First-principles data

## Li6AsO5I (space group F-43m)
DFT-LDA results
effective mass of electrons: 0.52 m0

## C2HgN2 (space group I-42d), at p = 2 GPa
r2SCAN+rVV10 results
volume per atom: 17.6 Å³ per atom
expt.: C2HgN2 (I-42d) at ambient pressure: volume 20.64 Å³/atom (diffraction)